Computed values

When CaTi2O4-type MgCr2O4 is calculated with HSEsol, the calculated smallest direct band-gap energy E_g,dir is 4.10 eV. Experimentally, MgCr2O4 (Fd-3m) has a band gap of 2.98 eV (nanostructure).